First-principles data

Crystal; Symmetry; System; Method; Remark; Result; measured
hexagonal GaBe2N2Cl; P-6m2, No. 187; -; PET-MAD-S 1.6+D3(BJ) (machine-learned potential); -; mean atomic volume 9.7 Å³/atom; -
rhombohedral Cr3MgLi4O8; R-3m, No. 166; -; PBE+U; -; formation energy from the elements -2.41 eV/atom; -
orthorhombic ZrGe3O8; Cmmm, No. 65; -; MACE-MPA-0 (machine-learned potential); -; formation energy from the elements -2.13 eV/atom; -
wurtzite cadmium sulphide; -; -0.8% axial strain in the [11-20] direction; WC; -; mean atomic volume 24.5 Å³/atom; unstrained CdS (P63mc): volume 25.12 Å³/atom (diffraction)
omeiite (OsAs2); -; -; PBE; without LO-TO splitting; maximum zone-center phonon frequency (no LO-TO splitting) 312 cm⁻¹; -
monoclinic MoW2Zr; P2/m, No. 10; +3% shear, axes [001] and [010]; RPBE; -; "density of electronic states g(E) within roughly 0.2 eV on either side of the Fermi level 0.820 states/eV per atom; average electron speed at the Fermi level 4.733 10⁵ m/s; energy relative to the unstrained structure 3.678 meV/atom; τ_shear 2.180 GPa"; -
VTiTe4; -; nanosheet; PBEsol; -; "⟨dNN⟩ 2.700 angstrom; thickness d from the bottommost to the topmost atom 3.536 angstrom; a-axis length 3.600 angstrom; b 6.178 angstrom; ⟨dNN⟩ (Te site, 3-fold coordination) 2.711 angstrom"; -
KAlTe2; I4/mcm; -2% biaxial strain in the (001) plane; MACE-MPA-0 (machine-learned potential); -; "energy relative to the unstrained structure 2.936 meV/atom; average in-plane stress (tensile positive) -0.731 GPa"; -
monoclinic Ga2InAl5Sb2As6; Pm, No. 6; +1% axial strain in the [010] direction; PBE; -; me* 0.07 m0; -
tetragonal Sn2BaCaO6; P4/mmm, No. 123; in the unit cell of CaPbSn2O6; r2SCAN; -; me* 0.23 m0; -
trigonal Zn2MgS2Se; P3m1, No. 156; (0001) plane strained biaxially by +3%; PBE; -; mean atomic volume 23.2 Å³/atom; -
monoclinic NbTa2PN2; Pm, No. 6; -; PBEsol; -; density of electronic states g(E) within roughly 0.2 eV on either side of the Fermi level 0.243 states/eV per atom; -
CaHfNi4Si4; C2/m; -1% uniaxial strain along [100]; PBE; -; density of electronic states g(E) within roughly 0.2 eV on either side of the Fermi level 0.586 states/eV per atom; -
NbNi9In2; P4/mmm; -; PBEsol; -; formation energy from the elements -0.20 eV/atom; -
Bi2Se2Te; -; sheet, -0.8% biaxial strain in its plane; RPBE+D3; -; electron affinity (EA) 4.60 eV; -
tetragonal Bi2TaSbO10; P4mm, No. 99; at p = 4.5 GPa; PBEsol; -; density of electronic states g(E) within roughly 0.4 eV on either side of the Fermi level 0.187 states/eV per atom; -
Cu2MnO4; Imma; -; PBE+U; -; formation energy from the elements -1.21 eV/atom; -
monoclinic ordered Sb2Se0.5Te2.5; C2/m, No. 12; -; PET-MAD-S 1.6+D3(BJ) (machine-learned potential); -; formation energy from the elements -0.18 eV/atom; -
Tl4C3; R-3m; -; PET-OMat-S (machine-learned potential); -; K0 63 GPa; -
trigonal ordered Hf0.5Ti0.5O2; P-3m1, No. 164; in the unit cell of HfSiO4; PBE; -; hole effective mass (harmonic mean over directions) 1.387 m0; -
SnTaSe4; -; nanosheet, uniaxial ε = -1.5% along the shortest lattice translation; PBEsol; -; "a-axis length 3.560 angstrom; b 6.747 angstrom; ⟨dNN⟩ 2.605 angstrom; thickness d from the bottommost to the topmost atom 3.138 angstrom; shortest Ta–neighbor distance in the first coordination shell 2.576 angstrom; longest Ta–neighbour distance in the first coordination sphere 2.590 angstrom"; -
TaGeSi; Pmc21; -; PBEsol; -; formation energy from the elements -0.33 eV/atom; -
hexagonal caesium cadmium bromide; P63/mmc, No. 194; -; r2SCAN; -; mean atomic volume 35.3 Å³/atom; CsCdBr3 (P63mc): volume 34.87 Å³/atom (293 K, diffraction)
LaAg3Si2; P6/mmm; -; PBE; doubtful: it includes the strain energy of another functional's geometry; formation energy from the elements -0.11 eV/atom; -
monoclinic Ga2In3ScAs6; Cm, No. 8; -; PET-OMAD-S+D3(BJ) (machine-learned potential); -; mean atomic volume 25.4 Å³/atom; -
Si4C3Ge; R3m; -; LDA; -; mean atomic volume 12.6 Å³/atom; -
orthorhombic ordered Ta0.5Nb0.5N; Pmm2, No. 25; -; PET-OMat-S (machine-learned potential); -; frequency of the lowest Γ-point optical mode (negative values denote imaginary frequencies) 198.8 cm⁻¹; -
Ba2NbSnO6; P4/mmm; at 15 GPa; PBEsol; -; mean atomic volume 13.1 Å³/atom; -
LiMgAs; F-43m; -0.75% uniaxial strain along [001]; PBE+D2; -; mean atomic volume 19.1 Å³/atom; -
orthorhombic AlGaAsSb; Pmm2, No. 25; -; PET-OMat-S (machine-learned potential); -; mean atomic volume 26.8 Å³/atom; -
rhombohedral ordered Cr2S1.5Se1.5; R3, No. 146; -; PBEsol; -; calculated band gap Eg 0.24 eV; -
rhombohedral ZrAl2BaO6; R32, No. 155; at p = 2 GPa; PET-OMAD-S (machine-learned potential); without LO-TO splitting; maximum zone-center phonon frequency (no LO-TO splitting) 755 cm⁻¹; -